First-principles data

CsFeSeO₄ (space group C2) was studied in PBE, where its average volume per atom equals 21.5 Å^3/atom.
Within r2SCAN, Li3TeS3Br (space group R3m) is found to have an average volume per atom of 23.8 Å^3/atom.
Within rev-vdW-DF2, Na₂SnGeF₆ (space group Pm) is found to have an average volume per atom of 16.4 Å^3/atom.
ThOs₂Si₂ (space group I4/mmm) was studied in r2SCAN+rVV10, where its average volume per atom equals 17.3 Å^3/atom.
cadmium selenochromite (space group P6₃mc) was studied in r2SCAN, where its average volume per atom equals 22.2 Å^3/atom. Experiment gives CdCr2Se4 (Fd-3m) a volume of 22.07 Å³/atom (diffraction).
beryllium monoxide (space group P6₃/mmc) was studied in r2SCAN+rVV10, where its average volume per atom equals 8.1 Å^3/atom. In the lab, BeO (P63mc) shows a volume of 6.90 Å³/atom (diffraction).
Li₂Ni₃F₈ (space group R-3m) was studied in r2SCAN+U, where its average volume per atom equals 11.1 Å^3/atom.
Within r2SCAN, Na₂MnO₂ (space group Immm) is found to have an average volume per atom of 12.9 Å^3/atom.
Within r2SCAN, baria (space group P4/nmm) is found to have an average volume per atom of 20.5 Å^3/atom.
Within PBE, TmMgAg (space group P-62m) is found to have an average volume per atom of 23.0 Å^3/atom.
RbRh₂VSe₆ (space group C2/m) was studied in r2SCAN+rVV10, where its average volume per atom equals 26.5 Å^3/atom.
Ca3Fe8Ge2As6 (space group Amm2) was studied in r2SCAN, where its average volume per atom equals 18.5 Å^3/atom.
MnRhIrSi (space group F-43m) was studied in r2SCAN, where its average volume per atom equals 13.3 Å^3/atom.
Within r2SCAN, Ti₆InPb (space group P4/mmm) is found to have an average volume per atom of 18.5 Å^3/atom.
Within r2SCANh, lithium tetrathioantimonate (space group Pmn2₁) is found to have an average volume per atom of 21.9 Å^3/atom.
MgP2O4F4 (space group C2/c) was studied in r2SCAN+rVV10, where its average volume per atom equals 11.9 Å^3/atom.
La₂Cd₇In₂Bi₉ (space group Cm) was studied in r2SCAN, where its average volume per atom equals 33.7 Å^3/atom.
VIBr₂ (space group P-1) was studied in r2SCAN+U+rVV10, where its average volume per atom equals 30.4 Å^3/atom.
Within HSEsol, K₂LiAlP₂ (space group Ibam) is found to have an average volume per atom of 22.4 Å^3/atom.
Within r2SCAN, NaBa₂TcH₆ (space group Fm-3m) is found to have an average volume per atom of 13.6 Å^3/atom.
Within r2SCAN+rVV10, PbSbF₇ (space group P-1) is found to have an average volume per atom of 13.5 Å^3/atom.
Within r2SCAN+U, Li6Mn3O2F8 (space group Pm) is found to have an average volume per atom of 10.3 Å^3/atom.
MnTi₂Cl₆ (space group P-31m) was studied in r2SCANh, where its average volume per atom equals 24.0 Å^3/atom.
Within r2SCAN, SrRh₃Cu₂ (space group P6/mmm) is found to have an average volume per atom of 16.7 Å^3/atom.